DFT results

Task: estimate the MACE-MPA-0 (machine-learned potential) result for Mg2GeS4 in P-3m1.
Answer: V/N 21.0 Å³ per atom

Q: What does DFT (PBEsol) give for TiSiGe in Amm2 (-0.75% biaxial strain in the (010) plane)?
A: The V/N is 14.6 Å³ per atom.

Q: What does MACE-MPA-0 (machine-learned potential) give for intermetallic Zr6MnAu in Fmmm?
A: The V/N is 21.0 Å³ per atom.

Task: estimate the MACE-MPA-0 (machine-learned potential) result for antiperovskite Ni3GaC.
Answer: V/N 10.8 Å³ per atom

Q: What does DFT-LDA give for rock-salt neptunium monotelluride?
A: The V/N is 27.6 Å³ per atom.

Q: What does rev-vdW-DF2 give for TeAsCl in P3m1?
A: The V/N is 26.8 Å³ per atom.

In experiments on Sr2FeTaO6 (P21/c), the volume is 12.57 Å³/atom (diffraction).
Q: What does PET-OMat-S (machine-learned potential) give for the strontium iron tantalum oxide Sr2FeTaO6 in P4/mmm?
A: The V/N is 13.0 Å³ per atom.

Q: What does r2SCAN+SOC give for the tungsten molybdenum germanide W4MoGe3 in I4/mcm?
A: The V/N is 15.0 Å³ per atom.

Task: estimate the r2SCAN-L result for Sc6In2N in Fm-3m (-1.5% biaxial strain in the (111) plane).
Answer: V/N 19.7 Å³ per atom

Task: estimate the DFT (PBEsol) result for Fr2AsOF5 in I4mm (P = 3 GPa).
Answer: V/N 18.9 Å³ per atom

Task: estimate the DFT (r2SCAN) result for SnIn2GeP4 in Fmm2 (+1.5% biaxial strain in the (001) plane).
Answer: V/N 24.2 Å³ per atom

Task: estimate the DFT (r2SCAN) result for Hg2Zn2S3Te in P4mm.
Answer: V/N 22.1 Å³ per atom